Computed values

Task: estimate the MACE-MPA-0 (machine-learned potential) result for Si5CGe4 (R3m).
Answer: enthalpy of formation 0.2 eV atom⁻¹

Task: estimate the SevenNet-l3i5 (machine-learned potential) result for B3 beryllium telluride.
Answer: enthalpy of formation -0.4 eV atom⁻¹

Task: estimate the rev-vdW-DF2 result for BiSbSeS₂ (R3m, rhombohedral).
Answer: enthalpy of formation -0.4 eV atom⁻¹

Task: estimate the MACE-MPA-0 (machine-learned potential) result for AuCuSn2 (Pnnm).
Answer: enthalpy of formation -0.1 eV atom⁻¹

Task: estimate the PET-OMAD-S (machine-learned potential) result for ordered Sn₀.₇₅Si₀.₂₅ (P3m1, trigonal).
Answer: enthalpy of formation 0.1 eV atom⁻¹

Q: What does DFT (LDA) give for ordered Ta₀.₅Nb₀.₅Cr₂C₃ (Pmmm, orthorhombic) (remark: doubtful: it includes the strain energy of another functional's geometry)?
A: The enthalpy of formation is -0.1 eV atom⁻¹.

Q: What does MACE-MPA-0 (machine-learned potential) give for Ag5O6I (R-3c)?
A: The enthalpy of formation is -0.3 eV atom⁻¹.

Task: estimate the MACE-MPA-0+D3(BJ) (machine-learned potential) result for ordered InP₀.₈As₀.₂ (Imm2, orthorhombic).
Answer: enthalpy of formation -0.2 eV atom⁻¹

Task: estimate the DFT-PBE result for Cu₄Zn₂ZrGeS₈ (Amm2, orthorhombic) (remark: doubtful: it includes the strain energy of another functional's geometry).
Answer: enthalpy of formation -0.6 eV atom⁻¹

Task: estimate the MACE-MPA-0 (machine-learned potential) result for the cesium selenide Cs₂Se₃ (Cmc2₁, orthorhombic).
Answer: enthalpy of formation -0.9 eV atom⁻¹

In experiments on HfTiO4 (orthorhombic alpha-PbO2 type, disordered, Pbcn), the formation enthalpy is -2034 kJ/mol (powder, 298 K, oxide-melt solution calorimetry with tabulated oxide enthalpies).
Q: What does DFT-PBE give for ordered Hf₀.₅Ti₀.₅O₂ (I4̄m2, tetragonal) (remark: doubtful: it includes the strain energy of another functional's geometry)?
A: The enthalpy of formation is -3.3 eV atom⁻¹.

Q: What does DFT-PBE give for the lutetium scandium tantalum oxide LuSc₂TaO₇ (C222₁, orthorhombic) (remark: doubtful: it includes the strain energy of another functional's geometry)?
A: The enthalpy of formation is -3.3 eV atom⁻¹.

Task: estimate the DFT-r2SCAN result for TiSiO4 (Pmn21) (remark: doubtful: it includes the strain energy of another functional's geometry).
Answer: enthalpy of formation -3.1 eV atom⁻¹

Q: What does DFT-r2SCAN give for Sc2InAlN4 (R-3m)?
A: The enthalpy of formation is -1.3 eV atom⁻¹.

Q: What does PBE+D3(BJ) give for ordered Al₁.₅Ga₀.₅O₃ (Cm, monoclinic) (remark: doubtful: it includes the strain energy of another functional's geometry)?
A: The enthalpy of formation is -2.7 eV atom⁻¹.

Task: estimate the DFT-PBEsol result for VMoN2 (P-3m1).
Answer: enthalpy of formation -1.0 eV atom⁻¹

Task: estimate the MACE-MPA-0 (machine-learned potential) result for TiGeSi (F222, orthorhombic).
Answer: enthalpy of formation -0.5 eV atom⁻¹

Task: estimate the DFT (LDA) result for CdIn2S4 (Ama2) (remark: doubtful: it includes the strain energy of another functional's geometry).
Answer: enthalpy of formation -0.6 eV atom⁻¹

Task: estimate the AM05 result for the zinc aluminum sulfide Zn₃Al₂S₆ (R3, rhombohedral).
Answer: enthalpy of formation -0.8 eV atom⁻¹

Measurements on Fe3C (Pnma) find a formation enthalpy of 21 kJ/mol (298 K).
Q: What does DFT-PBEsol give for triiron carbide (R3̄c, rhombohedral)?
A: The enthalpy of formation is 0.0 eV atom⁻¹.

Task: estimate the r2SCAN+rVV10 result for HfSi₃O₈ (C2, monoclinic) (remark: doubtful: it includes the strain energy of another functional's geometry).
Answer: enthalpy of formation -3.2 eV atom⁻¹

Task: estimate the DFT-r2SCAN result for Ni₃PtGeSi₃ (Pm, monoclinic).
Answer: enthalpy of formation -0.5 eV atom⁻¹

Task: estimate the PET-OMAD-S+D3(BJ) (machine-learned potential) result for ordered Sc₀.₄In₀.₂Al₀.₂Ga₀.₂N (Cm, monoclinic).
Answer: enthalpy of formation -1.2 eV atom⁻¹

Q: What does DFT-PBEsol give for the ruthenium zinc silicide Ru₂ZnSi (P4/mmm, tetragonal)?
A: The enthalpy of formation is -0.4 eV atom⁻¹.

Q: What does DFT-PBEsol give for ordered CsAl₀.₅Ga₀.₅S₂ (C2, monoclinic)?
A: The enthalpy of formation is -1.2 eV atom⁻¹.

Task: estimate the PET-OMat-S (machine-learned potential) result for a sheet of WTiMo2Te8 (Pm) (1 layer) (remark: doubtful: it includes the strain energy of another functional's geometry).
Answer: enthalpy of formation -0.3 eV atom⁻¹

Task: estimate the DFT-PBE result for Ga2Al2N3P (P3m1).
Answer: enthalpy of formation -0.6 eV atom⁻¹

Q: What does DFT-PBE give for the titanium niobium oxide TiNbO₄ (Pmn2₁, orthorhombic) (remark: doubtful: it includes the strain energy of another functional's geometry)?
A: The enthalpy of formation is -2.8 eV atom⁻¹.

Q: What does DFT-PBEsol give for ordered In₀.₂Al₀.₈P₀.₅Sb₀.₁As₀.₄ (Cm, monoclinic)?
A: The enthalpy of formation is -0.4 eV atom⁻¹.

Q: What does DFT-PBE give for NiAl₄ intermetallic (I4/m, tetragonal)?
A: The enthalpy of formation is -0.2 eV atom⁻¹.

Q: What does rev-vdW-DF2 give for a free-standing 2D crystal of manganese iron chloride MnFeCl₄ (C2/m, monoclinic) (1L)?
A: The enthalpy of formation is -0.9 eV atom⁻¹.

Q: What does DFT (LDA) give for ordered Ta₁.₅Nb₀.₅WC₃ (P6̄2m, hexagonal)?
A: The enthalpy of formation is -0.2 eV atom⁻¹.